Calculations on monoclinic SrPuO2Cl (space group P21/m, no. 11) with r²SCAN yield a volume of 22 Å^3/atom.
Calculations on V6MoRu5 (space group Cmmm) with r²SCAN yield a volume of 14 Å^3/atom.
With r²SCAN, we obtain for triclinic NaInMo2O8 (space group P-1, no. 2) a volume of 16 Å^3/atom. Experiment gives it a volume of 15.82 Å³/atom (diffraction).
With r²SCAN, we obtain for tetragonal Mn2Pd9Ga (space group P4/mmm, no. 123) a volume of 15 Å^3/atom.
Calculations on HfTi2Al2 (space group P4/mbm) with r²SCAN yield a volume of 18 Å^3/atom.
With r²SCAN, we obtain for orthorhombic SrPt2In4 (space group Pnma, no. 62) a volume of 22 Å^3/atom.
With r²SCAN, we obtain for YZr2As3 (space group Immm) a volume of 22 Å^3/atom.
With r2SCAN+rVV10, we obtain for monoclinic Mn2TiSe3 (space group Pm, no. 6) a volume of 20 Å^3/atom.
Calculations on LiCuUTe3 (space group P21/m) with r2SCAN+rVV10 yield a volume of 26 Å^3/atom.
With r²SCAN, we obtain for LiPd4P2 (space group Cmmm) a volume of 15 Å^3/atom.
Calculations on orthorhombic Dy2NiSn6 (space group Cmmm, no. 65) with r²SCAN yield a volume of 24 Å^3/atom.
Calculations on cubic SrCaMnWO6 (space group F-43m, no. 216) with r2SCAN+U yield a volume of 13 Å^3/atom.
With r2SCAN+rVV10, we obtain for orthorhombic K2NaLiI4 (space group Imma, no. 74) a volume of 36 Å^3/atom.
Calculations on SiO2 (space group P213) with r²SCAN yield a volume of 15 Å^3/atom. When it is measured, the volume is 15.29 Å³/atom (diffraction).
Calculations on tetragonal Au5Zn4Bi (space group P4/mmm, no. 123) with r²SCAN yield a volume of 17 Å^3/atom.
With r2SCAN+rVV10, we obtain for rhombohedral BiSb3 (space group R-3m, no. 166) a volume of 32 Å^3/atom.
Calculations on triclinic PdAu3Zn (space group P-1, no. 2) with r²SCAN yield a volume of 16 Å^3/atom.
Calculations on cubic Y2SnSe4 (space group Fd-3m, no. 227) with r2SCAN+rVV10 yield a volume of 31 Å^3/atom.
With r2SCAN+rVV10, we obtain for monoclinic CsAgBi2O4 (space group C2/m, no. 12) a volume of 21 Å^3/atom.
Calculations on hexagonal CePuH2Br4 (space group P-6m2, no. 187) with r2SCAN+rVV10 yield a volume of 24 Å^3/atom.
Calculations on Ba2Rh (space group P-3m1) with r2SCAN+rVV10 yield a volume of 42 Å^3/atom.
Calculations on tetragonal InMo4O6 (space group P4/mbm, no. 127) with r2SCAN+U yield a volume of 13 Å^3/atom.
Calculations on monoclinic RbMnH4 (space group C2/m, no. 12) with r²SCAN yield a volume of 14 Å^3/atom.
With r²SCAN, we obtain for tetragonal Ba2Pt4Zn3Ge (space group P-4m2, no. 115) a volume of 21 Å^3/atom.